Simulation summary

Calculations on In₂CuAu in P3̄m1 with PBEsol yield a bulk resistivity at room temperature of 8.0 μΩ cm.
With r2SCAN, we obtain for TiTaC₂ in P4/mmm (superlattice with a 1 + 1 repeat) a bulk resistivity at room temperature of 15.3 μΩ cm.
With r2SCAN, we obtain for W3Ni in Pm-3m a bulk resistivity at room temperature of 15.1 μΩ cm.
With r2SCAN, we obtain for Nb2C in P-3m1 a bulk resistivity at room temperature of 23.0 μΩ cm. In the lab, Nb2C (hcp, P63/mmc) shows a resistivity of 65 μΩ cm (298 K).
With PBEsol, we obtain for B2 ScCu in Pm-3m a bulk resistivity at room temperature of 21.6 μΩ cm.
With PBEsol, we obtain for 4H-elemental silver in P6₃/mmc (biaxial ε∥ = -3%, (0001) plane) a bulk resistivity at room temperature of 1.6 μΩ cm. Experiment gives unstrained Ag (Fm-3m) a resistivity of 1.59 μΩ cm (bulk).
With PBEsol, we obtain for Nb2InC MAX phase in P63/mmc a bulk resistivity at room temperature of 20.9 μΩ cm.
With PBEsol, we obtain for fluorite-type niobium dihydride in Fm3̄m a bulk resistivity at room temperature of 11.3 μΩ cm.
With PBEsol, we obtain for Mo₂NbTi in P2/m a bulk resistivity at room temperature of 17.9 μΩ cm.
With PBEsol, we obtain for shandite-type Ni3Sn2S2 in R-3m (+1.5% biaxial strain in the (0001) plane) a bulk resistivity at room temperature of 48.3 μΩ cm. In experiments on unstrained Ni3Sn2S2 (R-3m), the resistivity is 40 μΩ cm (polycrystal, 98% dense, 300 K, Linseis LSR3-800).
Calculations on CaF2-type nickel disilicide (uniaxial [001] strain of -1.5%) with r2SCAN yield a bulk resistivity at room temperature of 11.5 μΩ cm. Measurements on unstrained NiSi2 (Fm-3m) find a resistivity of 50 μΩ cm (295 K).
Calculations on 9R Li in R-3m with PBEsol yield a bulk resistivity at room temperature of 10.2 μΩ cm. When Li (Im-3m) is measured, the resistivity is 8.55 μΩ cm (273 K, conductivity).
With PBEsol, we obtain for WC-type NbN in P-6m2 (-1% uniaxial strain along [11-20]) (remark: doubtful) a bulk resistivity at room temperature of 29.9 μΩ cm. When unstrained NbN (δ, cubic, B1 (rock-salt), Fm-3m) is measured, the resistivity is 60 μΩ cm.
Calculations on CuAlTi₂ in P4mm with PBEsol yield a bulk resistivity at room temperature of 58.5 μΩ cm.
With PBEsol, we obtain for D022 TaAl3 in I4/mmm (at 3 GPa) (remark: doubtful) a bulk resistivity at room temperature of 21.9 μΩ cm. Experimentally, TaAl3 (I4/mmm) at ambient pressure has a resistivity of 141.9 μΩ cm.
With PBEsol, we obtain for anti-CdI2-type disilver fluoride a bulk resistivity at room temperature of 14.0 μΩ cm. In experiments on Ag2F (P-3m1), the resistivity is 90.9 μΩ cm (in the basal plane, 295 K, conductivity, along metallic layers).
Calculations on Al₂LaGe₂ in P3̄m1 with PBEsol yield a bulk resistivity at room temperature of 21.7 μΩ cm.
Calculations on rock-salt ScSe in Fm-3m with PBEsol (remark: doubtful) yield a bulk resistivity at room temperature of 50.0 μΩ cm.
With PBEsol, we obtain for LiSr in Pm3̄m a bulk resistivity at room temperature of 14.8 μΩ cm.
Calculations on B2 RuZr in Pm3̄m with r2SCAN yield a bulk resistivity at room temperature of 6.2 μΩ cm.
Calculations on Nb₄Si₂CN in P3̄m1 (lattice fixed to that of Nb₄Al₂CN) with PBEsol yield a bulk resistivity at room temperature of 39.3 μΩ cm.
With PBEsol, we obtain for hexagonal vanadium diboride (+1.5% axial strain along [112̄0] at fixed cross-section) a bulk resistivity at room temperature of 8.0 μΩ cm. Experiment gives unstrained VB2 (P6/mmm) a resistivity of 13 μΩ cm.
With PBEsol, we obtain for Zr2HfC3 in P-3m1 (on the lattice of Zr2TiC3) a bulk resistivity at room temperature of 11.5 μΩ cm.
With PBEsol, we obtain for L12 Pt3Ag in Pm-3m a bulk resistivity at room temperature of 7.5 μΩ cm.
Calculations on white tin (elemental tin) with r2SCAN yield a bulk resistivity at room temperature of 10.9 μΩ cm. In the lab, it shows a resistivity of 11.5 μΩ cm (body-centred tetragonal, 298 K).
With PBEsol, we obtain for TiHfN₂ in P4/nmm a bulk resistivity at room temperature of 24.6 μΩ cm.
Calculations on Pd2CuAu in P3m1 with PBEsol yield a bulk resistivity at room temperature of 6.0 μΩ cm.
With PBEsol, we obtain for NbW₂CN₂ in P3m1 a bulk resistivity at room temperature of 25.1 μΩ cm.
Calculations on C15 CaPt2 in Fd-3m with PBEsol yield a bulk resistivity at room temperature of 26.4 μΩ cm.
Calculations on osbornite (titanium mononitride) with r2SCAN yield a bulk resistivity at room temperature of 16.8 μΩ cm. In the lab, TiN (Fm-3m) shows a resistivity of 22 μΩ cm (NaCl type).
Calculations on HfMoCN in P3m1 with PBEsol yield a bulk resistivity at room temperature of 39.1 μΩ cm.
Calculations on Zn₅La in P6/mmm with PBEsol yield a bulk resistivity at room temperature of 29.8 μΩ cm.